[Stillinger-Weber (force field)] HgZnSSe (space group R3m) (remark: without LO-TO splitting): ω_max(Γ) = 409 cm^-1
[DFT-PBEsol] VNbC2 (space group P-6m2) (remark: without LO-TO splitting): ω_max(Γ) = 771 cm^-1
[MACE-MPA-0+D3(BJ) (machine-learned potential)] SbTaO4 (space group Cmmm) (remark: without LO-TO splitting): ω_max(Γ) = 685 cm^-1
[PBEsol+D3] CdZnTe2 (space group R3m) (remark: without LO-TO splitting): ω_max(Γ) = 189 cm^-1
[DFT-PBE] Hf3ZrSe8 (space group P-42m) (remark: without LO-TO splitting): ω_max(Γ) = 227 cm^-1
[DFT-PBE] Mg3Y2As4 (space group P-43m), under biaxial strain of -0.75% in the (001) plane (remark: without LO-TO splitting): ω_max(Γ) = 308 cm^-1
[DFT (r2SCAN)] ZrSnSe4, 2D form, ε_biax = +6% in plane (remark: without LO-TO splitting): ω_max(Γ) = 222 cm^-1
[Stillinger-Weber (force field)] ZnSe (space group P6422) (remark: without LO-TO splitting): ω_max(Γ) = 282 cm^-1; vs lab value: ZnSe (zincblende, F-43m): highest zone-centre phonon = 207 cm⁻¹ (Raman scattering)